Calculated properties

We ran GGA-PBEsol on hexagonal lanthanum copper silicide LaCuSi (P-6m2, hexagonal) and found that its intrinsic resistivity at 300 K is 50.9 μΩ·cm.

We ran GGA-PBEsol on tetragonal LuPd2Ga2 intermetallic (I4/mmm, tetragonal) (lattice fixed to that of LuPd2Si2) and found that its intrinsic resistivity at 300 K is 24.1 μΩ·cm.

We ran GGA-PBEsol on rhombohedral zirconium gallium nitride Zr2GaN (R3m, rhombohedral) and found that its intrinsic resistivity at 300 K is 29.7 μΩ·cm.

When TaPtAl (I4mm) is calculated with GGA-PBEsol, the intrinsic resistivity at 300 K is 17.4 μΩ·cm.

We ran GGA-PBEsol on orthorhombic MgAg3 intermetallic (Pmmm, orthorhombic) and found that its intrinsic resistivity at 300 K is 3.4 μΩ·cm.

We ran GGA-PBEsol on tetragonal Al2NP (P-4m2, tetragonal) ([100] axis strained uniaxially by -1.6%) (remark: doubtful) and found that its intrinsic resistivity at 300 K is 47.3 μΩ·cm.

When tetragonal Y3Li2Ag intermetallic (P4/mmm, tetragonal) is calculated with GGA-PBEsol, the intrinsic resistivity at 300 K is 33.9 μΩ·cm.

We ran r2SCAN meta-GGA on LuZrGe (P4/nmm) and found that its intrinsic resistivity at 300 K is 44.3 μΩ·cm.

We ran GGA-PBEsol on hexagonal Au3Pd intermetallic (P63/mmc, hexagonal) (lattice fixed to that of Au3Cu) and found that its intrinsic resistivity at 300 K is 2.3 μΩ·cm.

Experiment gives LuNi2B2C (I4/mmm) a resistivity of 36 μΩ cm (single crystal, 300 K, dc transport). We ran GGA-PBEsol on tetragonal lutetium nickel borocarbide (I4/mmm, tetragonal) and found that its intrinsic resistivity at 300 K is 39.1 μΩ·cm.

We ran r2SCAN meta-GGA on SrPdAlSi2 (I-4m2) and found that its intrinsic resistivity at 300 K is 21.2 μΩ·cm.

We ran GGA-PBEsol on tetragonal BaMg2CdGa intermetallic (I4mm, tetragonal) and found that its intrinsic resistivity at 300 K is 31.4 μΩ·cm.

When orthorhombic zirconium vanadium nitride Zr2VN3 (Amm2, orthorhombic) is calculated with r2SCAN meta-GGA, the intrinsic resistivity at 300 K is 88.2 μΩ·cm.

We ran GGA-PBEsol on rhombohedral Zr2CO (R-3m, rhombohedral) (+1% strain along the [0001] axis, no transverse cell relaxation) and found that its intrinsic resistivity at 300 K is 15.4 μΩ·cm.

When cubic Rh7Sn intermetallic (Fm-3m, cubic) is calculated with r2SCAN meta-GGA, the intrinsic resistivity at 300 K is 9.8 μΩ·cm.

We ran r2SCAN meta-GGA on monoclinic NiAl7 intermetallic (C2/m, monoclinic) and found that its intrinsic resistivity at 300 K is 8.6 μΩ·cm.

We ran GGA-PBEsol on tetragonal strontium magnesium zinc silicide SrMgZnSi2 (I-4m2, tetragonal) (lattice fixed to that of SrAgZnSi2) and found that its intrinsic resistivity at 300 K is 32.6 μΩ·cm.

We ran r2SCAN meta-GGA on rhombohedral V4W intermetallic (R-3m, rhombohedral) and found that its intrinsic resistivity at 300 K is 22.0 μΩ·cm.

When tetragonal YCu4Zn2 intermetallic (I4/mmm, tetragonal) is calculated with r2SCAN meta-GGA, the intrinsic resistivity at 300 K is 15.3 μΩ·cm.

We ran r2SCAN meta-GGA on orthorhombic HfV2Mo3 intermetallic (Cmmm, orthorhombic) and found that its intrinsic resistivity at 300 K is 16.1 μΩ·cm.

When orthorhombic Mo2SiP (Pmn21, orthorhombic) is calculated with GGA-PBEsol, the intrinsic resistivity at 300 K is 45.6 μΩ·cm.

We ran GGA-PBEsol on orthorhombic Mo2Al3 intermetallic (Fdd2, orthorhombic) and found that its intrinsic resistivity at 300 K is 92.4 μΩ·cm.

When tetragonal Si3C (P-4m2, tetragonal) (+1.6% (001) biaxial strain, out-of-plane dimension fixed) is calculated with GGA-PBEsol (remark: doubtful), the intrinsic resistivity at 300 K is 53.7 μΩ·cm.

When BaPdInAl (R3m) is calculated with r2SCAN meta-GGA, the intrinsic resistivity at 300 K is 58.2 μΩ·cm.